Simulation summary

| compound | symmetry | system | method | remark | result | expt. |
|---|---|---|---|---|---|---|
| CaNb2Ir2(001) surface | I4/mmm | - | DFT-r2SCAN | - | vacuum work function 3.1 eV | - |
| Ti3Au3C2 | P63/mmc | - | DFT-r2SCAN | - | theoretical density 11.25 g/cc; decomposition energy (negative if stable) -7 meV atom⁻¹; cohesive energy 5.63 eV atom⁻¹; total DOS at the Fermi energy 0.34 per eV per atom | - |
| HgMoO4 | I41/a | - | r2SCAN+U | - | theoretical density 7.68 g/cc; decomposition energy (negative if stable) 37 meV atom⁻¹ | - |
| SrHf8C2N8 | P2/c | helium interstitial | DFT-r2SCAN | - | change in total magnetic moment of the cell on adding one He atom 0.00 μB | - |
| Mn6Ti8O25(310) surface | Pm-3m | - | r2SCAN+rVV10 | perhaps lowered by a distortion | specific surface energy 1.2 J/m² | - |
| cadmium cyanamide | R-3m | - | r2SCAN+rVV10 | - | volume 13 Å³ per atom | volume = 13.10 Å³/atom (diffraction) |
| MgAl2Te4 | Pna21 | - | DFT-HSE06 | - | calculated band-gap energy 2.5 eV | - |
| ThHf2O6 | Pbcn | - | DFT-HSE06 | - | calculated band-gap energy 6.6 eV | - |
| CoReO4 | C2/m | - | DFT-HSE06 | - | net magnetic moment μ 0.0 Bohr magnetons per atom | - |
| K15N16HO16F32 | Cm | - | r2SCANh | - | calculated band-gap energy 3.6 eV | - |
| bismuth scandate | Pnma | - | DFT-r2SCAN | - | volume 13 Å³ per atom | BiScO3 (C2): volume = 13.73 Å³/atom (diffraction) |
| K4H(OH)3 | R3m | (11-20) surface | DFT-r2SCAN | - | valence band maximum below the vacuum level 3.6 eV | - |
| YHf2Au7(110) surface | P4/nmm | - | learned potential, on a structure that it relaxed and DFT didn't | - | oxygen adsorption energy predicted by a machine-learning interatomic potential on a structure optimised by the potential rather than by DFT -0.79 eV | - |
| MnHfO4(AsO4) | P21/m | - | r2SCAN+rVV10 | - | ΔHf -1.9 eV atom⁻¹ | - |
| KPbBiTeO6 | P21 | - | DFT-r2SCAN | - | modulus of rigidity 40 GPa; Young's modulus (Y) 103 GPa | - |
| VSi2O6 | P-1 | - | r2SCAN+U | the magnetic order is undecided | net magnetic moment μ 0.1 Bohr magnetons per atom | - |
| MgCdAs4 | P21/c | - | DFT-r2SCAN | - | volume 27 Å³ per atom | - |
| FeAl8Mo7O24 | Cm | - | r2SCAN+U | - | modulus of rigidity 63 GPa; Young's modulus (Y) 163 GPa | - |
| potassium bismuthate | P6322 | - | DFT-HSE06 | - | calculated minimum vertical gap between the valence and conduction bands 2.83 eV; calculated SOC-corrected band gap 2.80 eV; theoretical density 5.73 g/cc; decomposition energy (negative if stable) 7 meV atom⁻¹ | KBiO3 (phase not stated): band gap = 2.04 eV |
| scandium monotelluride | P63/mmc | - | r2SCAN+rVV10 | - | elongation ratio of the Wulff shape 1.18; flatness of the Wulff construction 1; surface energy weighted by Wulff facet area fractions 0.79 J/m²; formation energy E_f of 5 nm NPs -1.187 eV atom⁻¹; Wadell sphericity of the Wulff polyhedron 0.93 | - |
| Pd5Au4Al | Cmmm | - | DFT-PBEsol | - | ΔHf -0.3 eV atom⁻¹ | - |
| LuSc2WRu4(0001) surface | R-3m | - | DFT-r2SCAN | - | specific surface energy 2.1 J/m² | - |
| ordered Hf0.2Ti0.8O2 | P42/mnm | - | DFT-r2SCAN | - | calculated band-gap energy 2.4 eV | - |
| NiCu2Be2(001) surface | P4/mmm | - | DFT-r2SCAN | - | r2SCAN-calculated hydrogen adsorption energy ΔE_H -0.29 eV; adsorption energy of CH3 calculated with the r²SCAN functional 0.72 eV; r2SCAN adsorption energy of H relative to that of CH3 -1.01 eV | - |